Al2 Ni1 Pt1 in P4/mmm by vdW-DF2 → reflectance (589 nm) 50.84 %, real refractive index (589 nm) 2.257, Im(ñ) at 589 nm 2.785, real refractive index (193 nm) 1.781, Im(ñ) at 193 nm 1.991
Ba3CaSn2O8 in P-3m1 by HSE06 hybrid DFT → computed smallest valence-to-conduction band gap at the same k-point 4.590 eV
Cu1 S2 Sb1 in Pnma, at 3 GPa by GGA-PBEsol → onset of the high-absorption region (α ≥ 10/μm) 1.420 eV, reflectance (589 nm) 50.55 %, real refractive index (589 nm) 4.679, Im(ñ) at 589 nm 2.365, real refractive index (193 nm) 1.567, Im(ñ) at 193 nm 2.097
Hf1 Te6 Ti2 in P-31c by HSE06+D3(BJ) (remark: doubtful: it includes the strain energy of another functional's geometry) → energy measured from that of the P-31m ordering with an unlike-pair fraction of 67% -0.918 meV per atom
Cr1 N1 V2 Zn1 in P4/mmm, on the lattice of CrFe2ZnN by PBEsol+SOC → density of states N(E) averaged over approximately EF ± 0.2 eV 1.231 states/eV per atom, maximum site-projected spin moment 0.044 μ_B
Ag2 Ge1 Hg1 O4 in Ama2 by GGA-PBEsol → computed band gap 0.00 eV
Ni1 Ru4 in I4/mmm by GGA-PBEsol → heat of formation 0.13 eV per atom
BaSr2CdSb2O in I4mm by r2SCAN meta-GGA → density of states N(E) averaged over approximately EF ± 0.2 eV 0.138 states/eV per atom
Al1 Cu1 Si1 Te4 in I-4 by WC (remark: doubtful) → hole effective mass (harmonic mean over directions) 0.342 m₀
Hf2TiVO8 in Pmm2, -1.6% uniaxial strain along [010] by GGA-PBEsol → atomic volume 12.3 Å³ per atom
Cu2 Mn1 S4 Zr1 in Fmm2 by GGA-PBEsol → bulk modulus 79 GPa
Mg2 O6 Sb1 Sc1 in R3 by r2SCAN meta-GGA → C33 287.0 GPa, C44 104.4 GPa, Hill-averaged Poisson ratio 0.260, speed of sound (longitudinal, polycrystalline) 8.079 km/s, polycrystalline shear wave velocity 4.601 km/s, Debye temperature ΘD from the average sound velocity 685.2 K
Kr in Im-3m by rVV10 → electron band mass 0.43 m₀ [experiment: Kr (solid, Fm-3m): electron mass = 0.5 m_e (from Wannier series of methyl iodide impurity, impurity absorption spectra)]
Cd1 I3 Li1 in C2/m by optB88-vdW → electron band mass 0.35 m₀
Br1 Ga2 I1 in C2/m, -1.6% biaxial strain in the (001) plane by rev-vdW-DF2 → E_strain 2.717 meV per atom, direction-averaged in-plane stress σip (positive for tension) -0.740 GPa
CoPtNi2Si4 in Pm by vdW-DF-cx → density of states N(E) averaged over approximately EF ± 0.2 eV 0.282 states/eV per atom
laitakarite (Bi4Se3), +2.4% uniaxial strain along [0001] by HSE06+D3(BJ) → atomic volume 29.0 Å³ per atom [experiment: unstrained Bi4Se3 (R-3m): volume = 30.08 Å³/atom (diffraction)]
Al6 Fe5 in Immm, +0.5% biaxial strain in the (010) plane by GGA-PBEsol → atomic volume 12.7 Å³ per atom
In3 O2 Y6 in I4/mmm by MS-PBEl → computed band gap 0.00 eV
O3 Sr1 Zr1 in R-3 by HSE06 hybrid DFT → C33 162.3 GPa, C44 48.82 GPa, Hill-averaged Poisson ratio 0.314, speed of sound (longitudinal, polycrystalline) 6.250 km/s, polycrystalline shear wave velocity 3.258 km/s, Debye temperature ΘD from the average sound velocity 440.3 K [experiment: O3 Sr1 Zr1 (Pnma): Poisson's ratio = 0.25]
Ga1 Ni5 P1 in P4/mmm, -2% biaxial strain in the (100) plane by v2-sregTM → density of states N(E) averaged over approximately EF ± 0.2 eV 0.178 states/eV per atom
B1 Ni4 Y1 in P6/mmm, at 2.5 GPa by vdW-DF2 → density of states N(E) averaged over approximately EF ± 0.4 eV 0.551 states/eV per atom
O in C2/m, at 6 GPa by HSE06+D3(BJ) → electron band mass 1.04 m₀
Hg2 Mg1 S3 in Cc by HSE06 hybrid DFT → atomic volume 24.8 Å³ per atom